Computed values

[DFT (LDA)] MoPI in P63mc, sheet, 2 layers (remark: doubtful): work function Φ = 5.31 eV
[DFT (PBEsol)] LiSbTe2 in P-421m, selenium replacing tellurium (SeTe), 1 in 16 (remark: doubtful): ΔE_sub = -0.36 eV
[PBE+D3(BJ)] CsK3 in P4/mmm: DOS within ~0.2 eV of EF = 0.899 states/eV per atom
[DFT (r2SCAN)] Zn5S3Se2 in I-4m2, Bi substituting for Zn (next to 4 S), 1 in 25: lattice parameter a = 3.948 angstrom, unit cell dimension c = 27.30 angstrom, mean dopant-site bond length (CN = 4) = 2.760 angstrom, change in average atomic volume = 2.342 %
[HSE06@PBE] Ge2BiSbTe5 in Cm, (010) facet, 9.3 Å film (remark: doubtful: differences from other cells or methods may come from unequal k-meshes, smearings or other settings): calculated minimum vertical band gap = 0.488 eV
[DFT (LDA)] ZrSnTe4 in P2/m: DOS within ~0.2 eV of EF = 0.470 states/eV per atom
[DFT (PBEsol)] Al4PAs3 in I-42m: bulk elastic modulus = 76 GPa
[DFT (PBE)] NbMoCN in P63mc, (11-20) facet, 7.3 Å film: work function Φ = 3.86 eV
[DFT (PBE)] HfZrO4 (HZO) in Pc: lattice parameter a = 5.085 angstrom, unit cell dimension b = 5.304 angstrom, unit cell dimension c = 5.114 angstrom
[DFT (PBE)] PtNiGeSi in Pmc21, (010) surface, 11.8 Å film (remark: doubtful: it includes the strain energy of another functional's geometry): surface energy σ = 1.61 J m⁻²
[DFT (LDA)] W4SSe7 in P3m1, iron replacing tungsten (FeW) (site 1 of 4), 1 in 12 (remark: doubtful): net magnetic moment of the simulation cell (spin only) = 2 Bohr magnetons, largest atomic spin magnetic moment = 1.385 Bohr magnetons
[hybrid DFT (HSE06)] MoSSe in P-3m1: calculated electronic band gap = 1.09 eV [measured: MoSSe (P3m1): optical gap 1.68 eV (film, 1 layer, photoluminescence)]
[DFT (LDA)] MoN (molybdenum mononitride) in P63/mmc, (11-20) facet, 4.2 Å film: work function Φ = 4.20 eV [measured: MoN (phase not stated): work function 5.33 eV (capacitor top electrode material)]
[DFT (PBEsol)] GaAl2N3 in P3m1, (11-20) facet, 6.2 Å film: mean distance to the closest neighbouring atom = 1.836 angstrom, height difference between the highest and lowest nuclei in the film = 4.842 angstrom, shortest interatomic distance = 1.785 angstrom
[DFT (PBEsol)] TiTa2NbC4 in Cmmm: E_form = -0.76 eV per atom
[GLLB-SC] ZnTe (zinc telluride), (10-10)-oriented slab, about 7 Å thick, with Se for the outermost Te: calculated minimum vertical band gap = 3.068 eV
[DFT (LDA)] BiSbTe3, neutral bismuth antisite on the tellurium site (BiTe) (next to 2 Bi and 1 Sb) in a sheet, 20-atom cell, from the pure elements (remark: doubtful: it includes the strain energy of another functional's geometry): ΔEf = 0.98 eV
[DFT (r2SCAN)] IrCoAl2 in Fm-3m, (110) facet, 16.5 Å film: work function Φ = 4.97 eV
[PBE+D3] Si2CN4 in Aea2, (100) facet, 13.8 Å film: VBM depth below vacuum = 6.77 eV
[DFT (LDA)] Ba2IrO4 in I4/mmm, (001) facet, 6.5 Å film: work function Φ = 2.26 eV
[r2SCAN+D3(BJ)] LiF2H in R-3m, under -2% of biaxial strain in the (0001) plane (on the ordered crystal's own axes): calculated maximum gap around the Fermi energy = 8.993 eV, calculated energy gap between occupied and unoccupied states = 8.993 eV
[PET-OMat-S+D3(BJ) (machine-learned potential)] hexagonal-diamond germanium, (10-10) facet, 13.9 Å film, hydrogen-capped: surface formation energy with respect to the bulk and H2 molecules = 0.398 J m⁻²
[DFT (PBEsol)] Ba4ZrSnTi2O12 in Pmm2: E_mix (ref. Ba2SnTiO6 and Ba2ZrTiO6, both Amm2) = -10.99 meV atom⁻¹
[DFT (r2SCAN)] Mo3Re in P4/mmm, tantalum replacing molybdenum (TaMo) (next to 8 Mo), 4.17% Ta: lattice parameter a = 4.445 angstrom, unit cell dimension c = 3.142 angstrom, mean dopant-site bond length (CN = 8) = 2.741 angstrom, change in average atomic volume = 0.403 %
[DFT (PBE)] Ag2O3 (silver(III) oxide) in Fdd2: E_form = 0.03 eV per atom [measured: formation enthalpy 33.9 kJ/mol (298 K)]
[DFT (PBE)] Ru3Rh in P-6m2: DOS within ~0.4 eV of EF = 0.937 states/eV per atom
[DFT (PBE)] L12 Pt3Mn in Pm-3m, (111) facet, 9.1 Å film (remark: doubtful): DOS within ~0.2 eV of EF = 0.987 states/eV per atom
[DFT (PBE)] Sr2ZrTiO6 in I4/m: mean atomic volume = 13.2 Å^3/atom
[DFT (r2SCAN)] Ga2NAs in P3m1, (11-20) facet, 7.3 Å film: VBM depth below vacuum = 5.19 eV
[DFT (PBEsol)] PtPdSe4 in P21/c, (010) facet, 8.9 Å film: VBM depth below vacuum = 4.76 eV
[DFT (PBEsol)] Mg3CdZn2O6 in P3m1: calculated maximum gap around the Fermi energy = 0.903 eV, calculated energy gap between occupied and unoccupied states = 0.903 eV
[DFT (PBEsol)] Ba2Li2CS in P-6m2, (11-20) surface, 4.1 Å film: work function Φ = 2.12 eV